| Crystal | Space group | Case | Method | Remark | net magnetic moment μ [μ_B/atom] | observed |
|---|---|---|---|---|---|---|
| Nb3MoO8 | Cmmm | under biaxial strain of -2% in the (100) plane | WC | - | 0.17 | - |
| CuNi2O3 | C2/m | - | PBEsol | - | 0.06 | - |
| Mn3Co2NiPb6 | Cmmm | - | PBEsol | - | 0.53 | - |
| FePd | Pm-3m | - | PBEsol | not the ground state | 1.69 | Fe0.5Pd0.5 (alloy, Fm-3m): saturation moment per atom = 1.586 μB |
| MnCo8Ni | P3m1 | - | PBEsol | doubtful | 1.12 | - |
| NiFe | C2/m | under uniaxial strain of -1.5% in the [010] direction | PW91 | - | 1.58 | unstrained NiFe (alloy, Fm-3m): saturation moment per atom = 1.64 μB (magnetic induction) |
| MnCoPd3Ni3 | P-4m2 | under biaxial strain of +3% in the (100) plane | PBEsol | - | 1.06 | - |
| V2MnFe | P4/mmm | - | vdW-DF-cx | - | 0.12 | - |
| ordered MnSe0.75Te0.25 | Pmm2 | - | r2SCANh | - | 0.00 | - |
| L21 MnCo2Si | - | - | WC | - | 1.25 | saturation moment per atom = 1.23 μB (L2_1 Heusler) |
| Ti3Co3Ge2Si | P-62m | - | PW91 | - | 0.03 | - |
| ordered W0.5Mo0.5Co3 | P-6m2 | at 5 GPa | PBEsol | - | 0.17 | - |